Simulation summary

[r²SCAN+rVV10] Zr4FeGa(110) slab in P4/mcc, #124, 13.7-Å-thick slab: γ_surf = 1.79 J/m2
[r2SCAN] tin sesquiselenide(001) slab in Pnma, #62, 7.1-Å-thick slab: avg. NN distance rNN = 2.704 angstrom, z_max − z_min of the slab's atomic positions = 6.339 angstrom, min. internuclear distance = 2.670 angstrom
[r2SCAN] aluminium, film, in (0001) orientation,, ~14 Å thick, outermost Al replaced by Ti: DOS near EF (about ±0.2 eV) = 0.731 states/eV per atom, spin polarization near EF = 5.89 %, largest on-site spin moment = 1.047 μ_B
[PET-OMat-S+D3(BJ) (machine-learned potential)] Pt2AgSe3 in P-3m1, #164: stiffness matrix element C44 = 26.15 GPa, Poisson's ratio (Hill) = 0.347, longitudinal wave velocity of the polycrystalline aggregate = 3.266 km s⁻¹, S-wave velocity of the polycrystalline material = 1.580 km s⁻¹, elastic-constant Debye temperature TD = 195.0 K
[r2SCAN] Co2NiCu2 in I4mm (remark: doubtful: it includes the strain energy of another functional's geometry): E_form = 0.10 eV atom⁻¹
[r2SCAN] Sc5HfN6 in C2/m, #12: unit-cell parameter a = 5.510 angstrom, b = 9.545 angstrom, lattice parameter c = 5.509 angstrom
[PBEsol] UNCl in P4/nmm (remark: doubtful): DOS near EF (about ±0.4 eV) = 1.605 states/eV per atom, spin polarization near EF = 94.08 %
[PBEsol] Ba2Mg3Ag in R-3m, #166, neutral Mg vacancy, 24-site supercell, all Δμ = 0 relative to the elemental phases: formation energy E_f = 0.82 eV
[HSE06@PBE] ordered Si0.5Ge0.5(010) slab in Cm, #8, 7.9-Å-thick slab passivated with hydrogen: computed minimum direct energy gap = 1.825 eV
[HSE06] RuCo2Cu2Al5 in Amm2: DOS near EF (about ±0.4 eV) = 0.185 states/eV per atom, spin polarization near EF = 11.98 %, largest on-site spin moment = 1.603 μ_B
[rev-vdW-DF2] Mg2SeI2 in R-3m, #166: electron effective mass = 0.42 m_0
[HSE06] Mn3B4 in Immm, #71: DOS near EF (about ±0.2 eV) = 0.200 states/eV per atom, spin polarization near EF = -0.46 %, largest on-site spin moment = 2.843 μ_B; vs observed: ordered moment = 0.44 μB (orthorhombic, for Mn, 4.2 K, Mn II site)
[r2SCAN] CaFeNiSi2 in I-4m2, #119, Cr replacing Fe, 1 out of 5: DOS near EF (about ±0.4 eV) = 0.634 states/eV per atom, spin polarization near EF = -8.92 %, total spin moment ms of the cell = 9.195 μ_B, largest on-site spin moment = 2.842 μ_B
[r2SCAN] Cs2CaCd2O4 in C2/m: unit-cell parameter a = 13.70 angstrom, b = 3.761 angstrom, lattice parameter c = 9.518 angstrom
[LDA] Ni5AlSe2, neutral Se-on-Ni antisite (10-fold site) in a sheet, calculated in a cell of 32 atoms: DOS near EF (about ±0.4 eV) = 0.558 states/eV per atom
[HSE06] Cu2CdSiSe4 in I-42m, #121, N replacing Se, 1 out of 16: computed widest DOS gap near the Fermi level EF = 1.461 eV, computed gap between the highest occupied and lowest unoccupied levels = 0.000 eV
[EAM (force field)] Ag2Cu3(0001) slab in R-3m, #166, 10.7-Å-thick slab: γ_surf = 0.89 J/m2
[r2SCAN] Cs2TlVF6, (110) film, about 13 Å thick: magnetic moment = 0.20 Bohr magnetons per atom
[r2SCAN] ScNiCuSn in F-43m, #216: volume = 15.5 Å³ per atom
[PET-MAD-S 1.6 (machine-learned potential)] famatinite-type Cu3SbSe4, As replacing Sb, 1 out of 4: ΔE_sub = 0.26 eV
[r2SCAN] InGa2N2As in P3m1: unit-cell parameter a = 3.570 angstrom, lattice parameter c = 17.69 angstrom
[r²SCAN+SOC] MgLa2Au3Ga4 in P-4m2, #115, neutral C interstitial defect, 30-site supercell, all Δμ = 0 relative to the elemental phases (remark: doubtful: it includes the strain energy of another functional's geometry): formation energy E_f = 1.79 eV
[mBJ] Zn3TeSe2 in I212121, #24 (remark: doubtful): directional harmonic mean hole mass ⟨1/mh*⟩⁻¹ = 0.508 m_0
[LDA] scheelite-type potassium tetraoxotechnetate(VII) (remark: doubtful: it includes the strain energy of another functional's geometry): E_form = -1.99 eV atom⁻¹; vs observed: formation enthalpy = -1022 kJ/mol (assessed cycle from measured solution and combustion enthalpies)